1. NbSi5C3Ge3 (space group No. 156): SCAN DOS near EF (about ±0.4 eV) 0.280 states/eV per atom
2. cobalt triantimonide skutterudite, +1% uniaxial strain along [111]: DFT (PBE) ΔE vs. the undeformed cell 0.893 meV/atom, uniaxial stress σ (positive in tension) 1.240 GPa
3. Ga6AlP3As4 (space group No. 160), +2% biaxial strain in the (0001) plane: RPBE hole conductivity effective mass (directional harmonic mean) 0.176 m_e
4. GeSi3 (space group No. 10), -2.4% biaxial strain in the (100) plane: DFT (PBEsol) (remark: without LO-TO splitting) maximum zone-center phonon frequency (no LO-TO splitting) 510 cm-1 [lab value: Si0.75Ge0.25 (diamond-type random alloy, Fd-3m): highest zone-centre phonon 502 cm⁻¹ (film, 300 K, Raman scattering)]